DFT results

Within PBE, the (010) surface of Pb3HgSeTe3 [Amm2] (6.1 Å film) is found to have a VBM depth below vacuum of 4.4 eV. a Zn₃STe₂(112̄0) slab [P3m1] (6.2 Å thick layer) was studied in PBEsol, where its VBM depth below vacuum equals 5.4 eV. Within vdW-DF-cx, a 2D sheet of BN [P6̄m2] (1L) is found to have a VBM depth below vacuum of 6.0 eV. Experiment gives CdSe (P63mc) an ionisation energy of 6.6 eV (photoemission threshold). Within PBE, the (101̄0) surface plane of cadmoselite (CdSe) (3.7 Å thick layer) is found to have a VBM depth below vacuum of 5.5 eV. a CdZnSe₂(112̄0) slab [P3m1] (4.1 Å thick layer) was studied in PW91, where its VBM depth below vacuum equals 6.0 eV. The (11-20) surface of ZnPbNP [P3m1] (3.8 Å film) was studied in PBEsol, where its VBM depth below vacuum equals 5.4 eV. a MgGeO₃(100) slab [C2/m] (12.4 Å thick layer) was studied in PBEsol, where its VBM depth below vacuum equals 7.9 eV. Within PBE, an In₂GaAs₃(100) slab [I4̄m2] (6.3 Å thick layer) is found to have a VBM depth below vacuum of 4.8 eV. a Pb₂SnS₃(010) slab [P2₁/m] (8.4 Å thick layer) was studied in PBE, where its VBM depth below vacuum equals 4.6 eV. Within PBEsol, the (11-20) surface of MgCdZnO3 [P3m1] (8.3 Å film) is found to have a VBM depth below vacuum of 5.6 eV. Within PBE+D3(BJ), a (101̄0) thin film of BaCl₂ (thickness ~14 Å, I replacing the outermost Cl atoms) is found to have a VBM depth below vacuum of 6.4 eV. Within PBE+D3, a 2D sheet of Bi₂Sb₂Se₃STe₂ [Pm] (thickness of 2 layers) (remark: doubtful) is found to have a VBM depth below vacuum of 5.3 eV. Within r2SCAN+rVV10, a 2D sheet of GeAs is found to have a VBM depth below vacuum of 5.5 eV. A 2D sheet of PtS₂ [P3̄m1] (thickness of 3 layers) was studied in PBE, where its VBM depth below vacuum equals 5.4 eV. Within PBE0@PBE, an alpha-Ga₂O₃(0001) slab [R3̄c] (6.8 Å thick layer) is found to have a VBM depth below vacuum of 8.8 eV. Within PBEsol, a Sr₂TiSnO₆(100) slab [I4/m] (11.2 Å thick layer) is found to have a VBM depth below vacuum of 6.3 eV. Within PBE, a Ga₄AlSb₅(100) slab [Imm2] (8.8 Å thick layer) is found to have a VBM depth below vacuum of 4.6 eV. Within r²SCAN, a 2D sheet of ZrSnS₄ [P2/m] (1L) is found to have a VBM depth below vacuum of 6.9 eV. Within PBEsol, a Na₂PdC₂(112̄0) slab [P3̄m1] (4.5 Å thick layer) is found to have a VBM depth below vacuum of 3.2 eV. Within PBE+D3(BJ), a sheet of YSbI6 [R3] (2 layers) is found to have a VBM depth below vacuum of 6.2 eV. Within HSEsol, a sheet of BiSb3Se2Te4 is found to have a VBM depth below vacuum of 5.5 eV. Experiment gives SnO2 (rutile, P42/mnm) an ionisation energy of 8.5 eV. Within r²SCAN, an anatase-type SnO₂(100) slab (6.0 Å thick layer) is found to have a VBM depth below vacuum of 6.7 eV. Within PBE+D3(BJ), a 2D sheet of Zr₂Se₃S₃ [Pm] (1L) (remark: doubtful) is found to have a VBM depth below vacuum of 5.2 eV. The (11-20) surface of ZnSiN2 [R3m] (7.7 Å film) was studied in PBEsol, where its VBM depth below vacuum equals 5.6 eV.